{"compound": "Heusler FeCo2Ge", "space_group": "Fm-3m", "method": "DFT-r2SCAN", "V/N [Å³ per atom]": 11.6}
{"compound": "diamond-cubic germanium", "space_group": "Fd-3m", "method": "DFT (LDA)", "V/N [Å³ per atom]": 22.6, "measured": "volume = 22.64 Å³/atom (298 K, diffraction)"}
{"compound": "tetragonal platinum(II) sulfide", "system": "+1% biaxial strain in the (100) plane", "method": "DFT-PBEsol", "unit cell dimension c [Å]": 6.130, "theoretical density [g/cm³]": 10.20, "mean nearest-neighbor separation [Å]": 2.314, "minimum first-shell distance around Pt [Å]": 2.312, "maximum distance from Pt to its first-shell neighbors [Å]": 2.321, "lattice strain perpendicular to the (100) planes [%]": -0.975, "measured": "unstrained PtS (B17 cooperite, P42/mmc): c = 6.1 Å; unstrained PtS (P42/mmc): density = 10.04 g/cm³ (298 K)"}
{"compound": "tetragonal rubidium tetrafluoroferrate(III)", "space_group": "P4/mmm", "method": "DFT (LDA)", "total magnetic moment per atom [Bohr magnetons per atom]": 0.00}
{"compound": "fcc La", "space_group": "Fm-3m", "method": "DFT-PBEsol", "V/N [Å³ per atom]": 34.1, "measured": "volume = 37.30 Å³/atom (diffraction)"}
{"compound": "hexagonal close-packed nickel", "method": "DFT (LDA)", "total magnetic moment per atom [Bohr magnetons per atom]": 0.61, "measured": "Ni (Fm-3m): saturation moment per atom = 0.605 μB"}
{"compound": "trigonal MoWSSe3", "space_group": "P3m1", "method": "DFT-PBE", "calculated band gap Eg [eV]": 0.74}
{"compound": "rhombohedral Al2GaInP4", "space_group": "R3m", "system": "-0.75% biaxial strain in the (10-10) plane", "method": "GFN1-xTB (tight binding)", "energy difference ΔE with respect to the unstrained lattice [meV per atom]": 1.068, "mean in-plane stress σ∥ (positive = tensile) [GPa]": -1.010}
{"compound": "AuSbSSe", "space_group": "Amm2", "system": "at 1 GPa", "method": "CHGNet 0.3.0 (machine-learned potential)", "V/N [Å³ per atom]": 22.1}
{"compound": "CuZn2GaSe4", "space_group": "R3m", "system": "-1% biaxial strain in the (0001) plane", "method": "DFT-PBEsol", "electronic DOS in a window of about ±0.2 eV centered on the Fermi energy [states/eV per atom]": 0.206, "energy difference ΔE with respect to the unstrained lattice [meV per atom]": 1.745, "mean in-plane stress σ∥ (positive = tensile) [GPa]": -1.244}
{"compound": "cubic GaMo4Se8", "method": "DFT-r2SCAN", "total magnetic moment per atom [Bohr magnetons per atom]": 0.08}
{"compound": "rhombohedral ZrTaSi2", "space_group": "R-3m", "method": "WC", "density of states at the Fermi energy [states/eV per atom]": 0.623, "avg. Fermi velocity vF [10⁵ m/s]": 5.109}
{"compound": "orthorhombic SnPbSe2", "space_group": "Pmm2", "method": "DFT-PBE", "V/N [Å³ per atom]": 29.3}
{"compound": "orthorhombic GeSn3O8", "space_group": "Pmmm", "method": "DFT (LDA)", "remark": "doubtful: it includes the strain energy of another functional's geometry", "formation energy per atom [eV/atom]": -1.72}
{"compound": "monoclinic AlGa3N4", "space_group": "Pm", "method": "DFT-PBEsol", "compression modulus [GPa]": 192}
{"compound": "tetragonal Zr2CaBaO6", "space_group": "I-42m", "method": "MACE-MPA-0+D3(BJ) (machine-learned potential)", "formation energy per atom [eV/atom]": -3.44}
{"compound": "orthorhombic lithium hydrosulfide", "space_group": "Pmc21", "system": "-3% uniaxial strain along [010]", "method": "PBE+D3(BJ)", "V/N [Å³ per atom]": 14.6, "measured": "unstrained LiHS (Pmc21): volume = 15.81 Å³/atom (diffraction)"}
{"compound": "orthorhombic B4P2AsSb", "space_group": "Pmm2", "system": "+2% uniaxial strain along [001]", "method": "DFT-r2SCAN", "calculated band gap Eg [eV]": 0.74}
{"compound": "tetragonal TiZrCa2O4S2", "space_group": "I4mm", "system": "on the lattice of Pb2ZrTiO4S2", "method": "DFT-HSE06", "calculated band gap Eg [eV]": 3.16}
{"compound": "trigonal Sn2InAu", "space_group": "P-3m1", "method": "PET-OMAD-S (machine-learned potential)", "lowest zone-center optical phonon frequency (negative if imaginary) [1/cm]": 57.32}
{"compound": "orthorhombic MoW", "space_group": "Pmm2", "system": "+2.4% uniaxial strain along [010], other dimensions held", "method": "DFT-r2SCAN", "electronic DOS in a window of about ±0.2 eV centered on the Fermi energy [states/eV per atom]": 0.478}
{"compound": "monoclinic Al3Ga3N4P2", "space_group": "Cm", "system": "-1.2% biaxial strain in the (001) plane", "method": "DFT-PBEsol", "maximum distance from Al to its first-shell neighbors [Å]": 1.987, "lattice strain perpendicular to the (001) planes [%]": 1.004}
{"compound": "Cd3MgS2Se2", "space_group": "Cmm2", "method": "DFT-r2SCAN", "ε(0)": 8.7}
{"compound": "fct iron platinum", "system": "-1.6% biaxial strain in the (001) plane", "method": "DFT-r2SCAN", "total magnetic moment per atom [Bohr magnetons per atom]": 1.73, "measured": "unstrained FePt (P4/mmm): net moment = 1.7 μB/atom"}